Simulation summary

ordered Si0.75Sn0.25 [No. 225] was studied in PET-OMat-S (machine-learned potential), where its mean atomic volume equals 18.2 Å^3/atom.

silver carbide (AgC12) [No. 191] was studied in rev-vdW-DF2, where its mean atomic volume equals 11.8 Å^3/atom.

Si3Ge2Sn [No. 156] (uniaxial strain ε = +0.5% along [0001]) was studied in GFN1-xTB (tight binding), where its mean atomic volume equals 24.2 Å^3/atom.

In experiments on LiTaO3 (R3c), the volume is 10.56 Å³/atom (diffraction). ilmenite-type LiTaO3 was studied in SevenNet-0+D3(BJ) (machine-learned potential), where its mean atomic volume equals 11.1 Å^3/atom.

When unstrained TiO2 (P42/mnm) is measured, the volume is 10.39 Å³/atom (diffraction). Within PBE+D2, titanium oxide (TiO2) [No. 154] (under biaxial strain of -1.6% in the (0001) plane) is found to have a mean atomic volume of 18.2 Å^3/atom.

Within PBE, LaCrCo4 [Immm] is found to have a mean atomic volume of 14.8 Å^3/atom.

As measured, LaN (Fm-3m) has a volume of 18.30 Å³/atom (diffraction). Within PBEsol, rock-salt LaN [No. 225] is found to have a mean atomic volume of 18.4 Å^3/atom.

AgInAsCl [No. 156] (under biaxial strain of +2% in the (0001) plane) was studied in BLYP, where its mean atomic volume equals 32.2 Å^3/atom.

MoSiC2 [No. 160] was studied in PBE, where its mean atomic volume equals 11.7 Å^3/atom.

As measured, unstrained BaTiO3 (Amm2) has a volume of 12.87 Å³/atom (diffraction). Within PBE, orthorhombic BaTiO3 (under biaxial strain of -0.8% in the (001) plane) is found to have a mean atomic volume of 13.5 Å^3/atom.

Within EAM (force field), intermetallic Co6PtNi [No. 187] (uniaxial strain ε = -1% along [11-20]) is found to have a mean atomic volume of 11.3 Å^3/atom.

intermetallic PtCuAl [No. 216] was studied in EAM (force field), where its mean atomic volume equals 15.6 Å^3/atom.